First-principles data

crystal; space group; case; method; remark; result; experiment
GaB₂N₂P; Amm2; -; rVV10; -; formation energy -0.25 eV/atom; -
Ni₃Pd₂Co; C2; -3% [001] uniaxial strain; EAM (force field); -; "energy relative to the unstrained cell 4.657 meV/atom; uniaxial stress, positive in tension -3.936 GPa"; -
Al4PSb3; Pmm2; -1% biaxial strain in the (001) plane; MACE-MPA-0+D3(BJ) (machine-learned potential); without LO-TO splitting; highest zone-center phonon 392 cm-1; -
Pd₄Se; P-42₁c; (001) biaxial strain, ε = +0.5%; PBE; -; density of states within about 0.2 eV of the Fermi level 0.480 states/eV per atom; -
tetragonal CoLa₂O₄; I4/mmm; (110) biaxial strain, ε = +2%; PBE; -; magnetic moment 0.23 μB/atom; -
CsRbTeI6; F-43m; -; PBEsol; doubtful; hole mass (harmonic mean over directions) 0.743 m_e; -
Li5FeF8; Cmmm; -; r²SCAN; -; magnetic moment 0.36 μB/atom; -
CdAu₂SiSe₄; I-4; -; MACE-MPA-0 (machine-learned potential); without LO-TO splitting; highest zone-center phonon 330 cm-1; -
Co₇Rh; C2/m; +1% [001] uniaxial strain; PBEsol; -; "lattice constant a 8.647 Å; lattice constant b 4.965 Å; lattice constant c 4.346 Å; density 9.771 g/cm³; mean distance to the nearest neighbour 2.448 Å; shortest distance from Co to its first shell of neighbours 2.411 Å"; -
RuNbO4; Cmmm; +1% biaxial strain in the (001) plane; PBE; -; magnetic moment 0.12 μB/atom; -
Ag₂S; Pn-3m; -; PBEsol; -; electron effective mass 0.36 m_e; Ag2S (P21/c): electron mass = 0.45 m_e
HfB₂; P6/mmm; using the AlB₂ cell parameters; r²SCAN; -; computed band gap 0.00 eV; unstrained HfB2 (phase not stated): band gap = 0 eV (metallic, no gap)